Simulation summary

Within PET-OMat-S (machine-learned potential), K2PtH4 [I4/mmm, No. 139] is found to have a formation energy of -0.4 eV atom⁻¹.
Within r2SCAN, AgTlSe [Pnma, No. 62] is found to have a formation energy of -0.3 eV atom⁻¹. In experiments on it, the formation enthalpy is -74.3 kJ/mol (298 K, EMF).
A 2D form of InAsS4 [P2/m, No. 10] (1L) was studied in PBE+D3(BJ), where its formation energy equals -0.1 eV atom⁻¹.
In2Ga3AlSb5As [Cm] was studied in vdW-DF (remark: doubtful: it includes the strain energy of another functional's geometry), where its formation energy equals -0.1 eV atom⁻¹.
Within LDA, Cs4BaNa7 [P-3m1, No. 164] is found to have a formation energy of 0.0 eV atom⁻¹.
Within PET-MAD-S 1.6 (machine-learned potential), CuIn4 [Ccce] is found to have a formation energy of 0.0 eV atom⁻¹.
Within PBE+D3(BJ), Al3AsSb2 [P3m1, No. 156] (remark: doubtful: it includes the strain energy of another functional's geometry) is found to have a formation energy of -0.2 eV atom⁻¹.
ordered In0.4Ga0.4Al0.2As [R3m, No. 160] was studied in r2SCAN (remark: doubtful: it includes the strain energy of another functional's geometry), where its formation energy equals -0.4 eV atom⁻¹.